Calculated properties

compound, space group, case, experiment, functional, remark, result
Pd-Pt-Ni compound PdPt6Ni5, Immm, -, -, r2SCAN meta-GGA, -, density 16.09 g/cm^3; average distance from each atom to its closest neighbor 2.608 Å; lattice parameter a 3.846 Å; lattice parameter b 7.325 Å; cell parameter along the c axis 11.50 Å; average distance from the Pd site to its 12 nearest neighbors 2.715 Å
ordered Al1.5Ga0.5S2Te, Cm, -, -, HSE06 hybrid DFT, -, calculated minimum direct band gap 0.963 eV
Ba-Ir-Pt compound Ba2Ir3Pt, C2/c, -, -, PET-OMat-S (machine-learned potential), -, enthalpy of formation -0.19 eV per atom
LuSiO, R-3m, +2.25% [11-20]/[1-100] shear strain, -, DFT (PBEsol), -, conduction-band effective mass 0.27 m_0
C5H10N2Te2, C2/c, at 2 GPa, -, DFT-LDA, -, orientationally averaged effective hole mass (harmonic average) 0.832 m_0
W-Ru-Ir-Co compound W2Ru3IrCo2, Pmm2, -, -, r2SCAN meta-GGA, -, atomic volume 13.3 Å³/atom
lutetium bismuth oxide Lu2Bi4O9, C2, in the unit cell of La2Bi4O9, -, DFT (PBEsol), doubtful, orientationally averaged effective hole mass (harmonic average) 2.942 m_0
Ruddlesden-Popper Ba2ZrO4, I4/mmm, -, volume = 17.16 Å³/atom (diffraction), PET-OMAD-S (machine-learned potential), -, atomic volume 16.6 Å³/atom
Sr2IrO4, P4/mmm, -, -, DFT (PBEsol), doubtful: the gap is so narrow that the bands may be inverted, orientationally averaged effective hole mass (harmonic average) 0.584 m_0
ordered AlP0.4As0.6, I-4m2, -, -, r2SCAN meta-GGA, -, enthalpy of formation -0.67 eV per atom
VInSbF6, P3, spins 120° spiral, -, DFT (PBEsol), -, largest atomic spin magnetic moment 2.121 μ_B; energy with respect to the calculation started from parallel spins -0.137 meV per V atom
Sn3PtSSe7, Cm, -, -, r2SCAN+rVV10, -, bulk modulus K 36 GPa
delafossite PdCoO2, R-3m, +4.5% [1-100]/[0001] shear strain, "unstrained PdCoO2 (delafossite, R-3m): band gap = 0 eV (metallic, no gap)", HSE06 hybrid DFT, -, calculated electronic band gap 0.00 eV
rubidium yttrium selenide RbYSe2, R-3m, -, -, SevenNet-0 (machine-learned potential), -, enthalpy of formation -1.76 eV per atom
TiCu4, I4/m, -, -, BLYP, -, mean density of states in a window of roughly ±0.2 eV centred on EF 0.513 states/eV per atom
Ni-Ag-Cu compound Ni2AgCu3, P4/mmm, -, -, DFT (PBEsol), -, enthalpy of formation 0.09 eV per atom
Fe-Rh compound FeRh7, I4/mmm, -, -, HSEsol, -, calculated electronic band gap 0.00 eV
lead zinc telluride PbZn3Te4, I-42m, -, -, DFT (PBEsol), -, density 5.940 g/cm^3; average distance from each atom to its closest neighbor 2.698 Å; lattice parameter a 6.383 Å; cell parameter along the c axis 12.54 Å; average distance from the Pb site to its 4 nearest neighbors 3.072 Å
vanadium indium oxide VIn3O6, R3, "AFM, alternating (0001) planes", -, HSE06 hybrid DFT, -, net spin moment 0.00 μB/atom
indium zirconium iodide In2ZrI6, R-3, -, -, rev-vdW-DF2, doubtful, orientationally averaged effective hole mass (harmonic average) 0.648 m_0
TiSTe, Aem2, -, -, rev-vdW-DF2, -, mean density of states in a window of roughly ±0.2 eV centred on EF 0.516 states/eV per atom
Ti3Nb3Ge4, Amm2, +2% biaxial strain in the (001) plane, -, DFT (PBEsol), -, mean density of states in a window of roughly ±0.2 eV centred on EF 0.406 states/eV per atom; energy relative to the unstrained structure 11.10 meV atom⁻¹; avg. in-plane stress (+ = tension) 5.544 GPa
tantalum molybdenum oxide TaMo2O8, P-3m1, -, -, DFT-LDA, doubtful: it includes the strain energy of another functional's geometry, enthalpy of formation -2.44 eV per atom
Au8In, I4/mmm, -1.5% uniaxial strain along [110], -, DFT (PBEsol), -, atomic volume 17.4 Å³/atom